Computed values

According to r²SCAN, an upper bound, cubic SrTiO<sub>3</sub> has a ferroelectric double-well depth of 0.0 meV per atom and a barrier height ΔE for switching the polarization from +P to −P of 0.0 meV per atom.

At the an independent-particle absorption spectrum (r²SCAN+rVV10, shifted to HSE06's gap) level, Lu<sub>2</sub>CdS<sub>4</sub> (Fd-3m) shows a calculated blueshift of the optical absorption onset from the electronic band gap of 0.32 eV, a birefringence at a wavelength of 589 nm of 0.000 and a refractive index at a wavelength of 589 nm of 2.52.

According to Meep, on r²SCAN with the gap of HSE06, ordered Mg<sub>0.75</sub>Cd<sub>0.25</sub>O (Pmn2<sub>1</sub>) has a wire-grid polarizer extinction ratio at 248 nm of 4.8 dB and a WGP transmission T (λ = 248 nm) of 77 %.

At the r²SCAN level, the (11-20) surface of WH2 (P63mc) shows a vacuum work function of 4.4 eV.

According to r²SCAN, ScTaO<sub>4</sub> (P2<sub>1</sub>/c) has a net magnetic moment μ of 0.0 μB per atom.

According to r²SCAN+rVV10, Cu2HgZn2 (I4/mmm) has a crystallographic density D<sub>x</sub> of 10.88 g/cm3, a decomposition energy (negative if stable) of 116 meV per atom, a cohesive energy of 2.45 eV/atom and a DOS(E<sub>F</sub>) of 0.22 per eV per atom.

At the derived from AMSET without the carriers' screening of phonons (r²SCAN's bands fitted to HSE06's, with spin-orbit coupling), and from the phonons' Boltzmann equation (r²SCAN) level, BaTa<sub>2</sub>Se<sub>4</sub> (Pbcm) (temperature: 300) shows a figure of merit zT at 600 K and optimal hole doping, with κ<sub>l</sub> scaled from its 300 K value of 0.4.

According to r²SCAN, Al<sub>2</sub>Ti<sub>2</sub>GeO<sub>9</sub> (R-3c) has a calculated direct band gap of 3.05 eV.

According to r²SCAN, Ga3Al5O12 (R3) (temperature: 300) has a highest principal lattice thermal conductivity (LTC) at room temperature from an r2SCAN phonon BTE calculation of 17.84 W/m·K, a lattice contribution to the thermal conductivity at room temperature (directional average, single isotope per element, r2SCAN + BTE) of 15.63 W/m·K, a four-phonon contribution to the total scattering rate of heat-carrying phonons at room temperature (BTE, r2SCAN) of 2.8 %, a κ-weighted median phonon MFP (r2SCAN, BTE, 300 K) of 102.7 nm, a lattice thermal conductivity κ<sub>a</sub> at room temperature from r2SCAN BTE calculations of 14.39 W/m·K and a κ<sub>L</sub> along b at room temperature (r2SCAN, phonon BTE) of 14.39 W/m·K.

According to r²SCAN, VReB2 (Amm2) has a r2SCAN electron-phonon resistivity at room temperature in the lowest-resistivity direction of 13.39 μΩ·cm, a ρ<sub>max</sub>/ρ<sub>min</sub> over crystal directions in r2SCAN of 1.73, a ρ<sub>ph</sub>(77 K) from Ziman's formula with r2SCAN of 1.88 μΩ·cm, a r2SCAN relative temperature coefficient of the electron-phonon resistivity, d(ln ρ)/dT, at room temperature of 0.415 % per K, an electron transport lifetime τ<sub>tr</sub> at room temperature (Drude model, r2SCAN) of 8.0 fs and a Drude plasma frequency calculated with r2SCAN of 6.06 eV.

In experiments on Co3O4 (Fd-3m), the formation enthalpy is -909.8 kJ/mol. At the r²SCAN+U level, spinel Co<sub>3</sub>O<sub>4</sub> shows an enthalpy of formation of -1.3 eV/atom.

At the r²SCAN+U level, MnGe2O6 (P42/mnm) shows a max. atomic moment of 2.60 μB, a μ_0M_s of 0.42 T and a FM stabilisation energy against the most favourable competing order of 1 meV per magnetic atom.

According to r²SCAN+rVV10, MgSb<sub>2</sub> (Pna2<sub>1</sub>) has a crystallographic density D<sub>x</sub> of 4.16 g/cm3 and a cohesive energy of 2.65 eV/atom.

According to r²SCAN, the (011) RuBe<sub>3</sub> surface (Pmma) has a surface energy σ of 2.7 J/m^2.

As measured, Sc2O3 (Ia-3) has a band gap of 5.7 eV. According to HSE06, Sc2O3 (R-3c) has a calculated direct band gap of 6.18 eV.

At the r²SCAN+U level, scheelite-type BaMoO<sub>4</sub> (I4<sub>1</sub>/a) shows a lattice thermal conductivity along the a axis at room temperature from the Boltzmann transport equation with r2SCAN+U of 2.81 W/m·K, a b-axis κ<sub>L</sub> at room temperature from the phonon BTE with r2SCAN+U of 2.81 W/m·K, a κ<sub>L</sub> along c at room temperature (r2SCAN+U, phonon BTE) of 2.29 W/m·K, a maximum directional κ<sub>L</sub> at room temperature from the r2SCAN+U phonon Boltzmann transport equation of 2.81 W/m·K, a Λ<sub>50</sub> (r2SCAN+U phonon BTE, 300 K) of 16.0 nm and an average lattice thermal conductivity of the isotopically pure crystal at room temperature (BTE, r2SCAN+U) of 2.65 W/m·K.

According to r²SCAN, Ca<sub>5</sub>SnGeTe<sub>3</sub> (Amm2) has a net magnetic moment μ of 0.0 μB per atom.

At the r²SCAN level, TiTaVC<sub>3</sub> (P3m1) shows a bulk modulus of 301 GPa.

As measured, V2O5 (Pmmn) has a smallest direct gap of 2.3 eV (powder, diffuse reflectance). At the HSE06 level, V<sub>2</sub>O<sub>5</sub> (P4/n) shows a calculated direct band gap of 2.56 eV.

At the r²SCANh, of the electrons alone, at long wavelengths level, La(N<sub>3</sub>)F<sub>2</sub> (P2<sub>1</sub>/m) shows a linear birefringence of 0.354 and an index of refraction of 1.626.

At the r²SCAN, from the optical spectrum level, CaY<sub>3</sub>O<sub>2</sub>N<sub>2</sub> (P3m1) shows a plasma frequency of the conduction electrons of 1.80 eV.

According to PBEsol, Mg<sub>6</sub>Si<sub>4</sub>C<sub>4</sub>O<sub>7</sub> (P-3m1) has a calculated direct band gap of 2.24 eV.

According to phonons alone in r²SCAN, at 300 K, LiTi<sub>8</sub>C<sub>7</sub>O<sub>2</sub> (P-3m1) (spin-orbit: if heavy) has a phonon-limited electrical resistivity at room temperature of 47.38 μΩ·cm and an electronic mean free path ℓ at room temperature from r²SCAN, with any spin–orbit coupling correction included of 6.3 nm.

At the r²SCAN level, Mg4W3Mo3O16 (P3m1) shows a shear modulus of 85 GPa and a modulus of elasticity in tension of 220 GPa.